First-principles data

Sr3MnFeO7 [I4mm] was studied in r²SCAN+U, where its volume per atom equals 12 Å3/atom.

Li4Fe5MoO10 [P-1] was studied in r²SCAN+U (remark: the magnetic order is undecided), where its net magnetic moment μ equals 1.0 Bohr magnetons per atom.

Rh4SbTe7 [P3m1] was studied in optB86b-vdW, where its D_calc equals 8.23 g/cm^3, its ΔE vs. competing phases equals 72 meV/atom and its density of states at the Fermi level equals 0.52 per eV per atom.

Within HSEsol, CsGeCl3 [Cmc21] is found to have a net magnetic moment μ of 0.0 Bohr magnetons per atom.

Pb2In2Sb2Te3 [R-3m] was studied in r²SCAN+rVV10, where its net magnetic moment μ equals 0.0 Bohr magnetons per atom.

InCl [Cmcm] was studied in r²SCAN+rVV10, where its enthalpy of formation equals -1.0 eV/atom. In the lab, InCl (P213) shows a formation enthalpy of -186.2 kJ/mol (298.15 K).

Sr2MgMn2Sb2O2 [I4/mmm] was studied in r²SCAN, where its volume per atom equals 20 Å3/atom.

Within GGA-PBEsol, Cs2Ta4O11 [P3m1] is found to have a volume per atom of 15 Å3/atom.

Within GGA-PBE, ThURh2 [F-43m] is found to have an enthalpy of formation of -0.4 eV/atom.

PbThF6 [P31c] was studied in r²SCAN+rVV10, where its enthalpy of formation equals -3.7 eV/atom.

Within r²SCAN+rVV10, BaHfBr6 [P-1] is found to have a volume per atom of 33 Å3/atom.

lenaite (AgFeS2) was studied in r²SCAN+rVV10, where its net magnetic moment μ equals 0.0 Bohr magnetons per atom.

Within GGA-PBE, SrAuBi [P63mc] is found to have a volume per atom of 30 Å3/atom. Experiment gives SrAuBi (P63/mmc) a volume of 28.80 Å³/atom (diffraction).

Within r²SCAN, Sc2CdAl [Fm-3m] is found to have an incompressibility of 79 GPa.

Ba2LaSbO6 [C2/m] was studied in r²SCAN, where its D_calc equals 6.49 g/cm^3, its ΔE vs. competing phases equals -91 meV/atom and its E_coh equals 5.62 eV/atom.

Within r²SCAN+rVV10, VSbO4 [P21/m] is found to have a modulus of rigidity (G) of 18.7 GPa and a Young's modulus of 46 GPa.